DFT results

PdCu<sub>3</sub>Ni<sub>2</sub>Co<sub>2</sub> [Pmm2] by DFT-PBE -> computed band gap 0.0 eV
Sr<sub>2</sub>Li<sub>2</sub>CTe [Pmn2<sub>1</sub>] by HSE06@PBE -> computed band gap 1.2 eV
MgSnCS [R3m], (11-20) surface, 3.8 Å film by DFT-PBEsol -> computed band gap 0.9 eV
AgCo<sub>2</sub> [I4/mmm] by DFT-PBEsol -> computed band gap 0.0 eV
β-silicon nitride(0001) [P6<sub>3</sub>/m], 7.3-Å-thick slab by WC -> computed band gap 1.9 eV; vs measured: bulk Si3N4 (amorphous): band gap 5.0 eV (approximate value)
TiZrSrBaO<sub>6</sub> [Pm] by AM05 -> computed band gap 2.2 eV
orthorhombic BaCl2 [Pnma] by GLLB-SC -> computed band gap 9.0 eV
Al<sub>2</sub>GaP<sub>2</sub>N(1 0 0) [Imm2], 7.2-Å-thick slab by DFT-PBEsol -> computed band gap 0.6 eV
AlPO<sub>4</sub> (aluminium phosphate) [P2<sub>1</sub>], (0 0 1) face, 13.5-Å-thick slab by DFT-PBE -> computed band gap 4.5 eV; vs measured: bulk AlPO4 (phase not stated): optical gap 8.1 eV
B11 CuTi(1 0 0), 7.8-Å-thick slab by DFT-PBE -> computed band gap 0.0 eV
ZnMgSe<sub>2</sub>, (11-20)-oriented film, approx. thickness: 8 Å, orientation: {110} (parent cubic basis), substitution: Te for outermost Se by DFT-PBEsol -> computed band gap 2.2 eV
Ag<sub>3</sub>AsO<sub>4</sub> (silver(I) arsenate) [P-43n] by PBE+D3 -> computed band gap 0.0 eV; vs measured: optical gap 1.55 eV (from a Tauc plot for direct transitions, at an unstated temperature, by diffuse reflectance, on a powder)
SiGe<sub>3</sub>C<sub>2</sub>O<sub>2</sub>S<sub>2</sub> [P1] by r2SCAN0 -> computed band gap 3.8 eV
Al3PN2 [Cmc21], (110) surface, 15.1 Å film by DFT-PBE -> computed band gap 2.4 eV
K<sub>2</sub>S (potassium sulphide) [Fm-3m], (1 1 1) face, 4.3-Å-thick slab by LAK -> computed band gap 2.2 eV
Na<sub>2</sub>CO<sub>3</sub> (sodium carbonate) [C2/m] by HSE06@PBE -> computed band gap 5.7 eV
ZnSrNF [P4/nmm] by HSE06@PBE -> computed band gap 2.5 eV
Hg<sub>2</sub>TeS [P-4m2] by SCAN -> computed band gap 0.0 eV
WSSe [R3m] by HSE06@PBE -> computed band gap 1.2 eV; vs measured: WSSe (R3m): optical gap 1.77 eV (film, 1 layer, 295 K, micro-photoluminescence peak)
rutile-type silica(0 0 1), 8.1-Å-thick slab by HSE06@PBE -> computed band gap 4.6 eV; vs measured: bulk SiO2 (P42/mnm): optical gap 8.75 eV (single crystal, 290 K, optical absorption threshold)
Ga<sub>2</sub>SeS, 2D form by vdW-DF -> computed band gap 2.6 eV
wurtzite cadmium telluride by HSE06@PBE -> computed band gap 1.6 eV; vs measured: CdTe (wurtzite, P63mc): band gap 1.53 eV (nanostructure, micro-photoluminescence)
Mg<sub>2</sub>Li<sub>3</sub>(0 0 1) [C2/m], 8.9-Å-thick slab by PBEsol+D3(BJ) -> computed band gap 0.0 eV
BiSbSe<sub>2</sub>Te [R3m] by DFT-HSE06 -> computed band gap 0.9 eV; vs measured: BiSbSe2Te (tetradymite solid solution, R-3m): band gap 0.3 eV (77 K, scanning tunneling spectroscopy)
BiSbTe<sub>3</sub> [P2/m] by DFT-HSE06 -> computed band gap 0.3 eV
Hf<sub>3</sub>Si<sub>2</sub>(1 0 0) [P4/mbm], 10.5-Å-thick slab by DFT-PBEsol -> computed band gap 0.0 eV
FeNi, (001)-oriented film, approx. thickness: 9 Å, orientation: {110} (parent cubic basis), substitution: Ru for outermost Fe by DFT-PBE -> computed band gap 0.0 eV
Co<sub>2</sub>FeO<sub>4</sub> [Fd-3m] by DFT-PBEsol -> computed band gap 0.0 eV
FeB-type titanium monosilicide(0 1 0), 5.5-Å-thick slab by DFT-PBEsol -> computed band gap 0.0 eV; vs measured: bulk TiSi (Pnma): band gap 0 eV (metallic, no gap)
AlGaTe<sub>2</sub> [P3m1] by HSE06@PBE -> computed band gap 1.2 eV
Rb<sub>4</sub>B<sub>4</sub>Se<sub>5</sub>S<sub>7</sub> [P1] by DFT-r2SCAN -> computed band gap 2.3 eV
MgSn2O3 [P21/m] by DFT (LDA) -> computed band gap 1.1 eV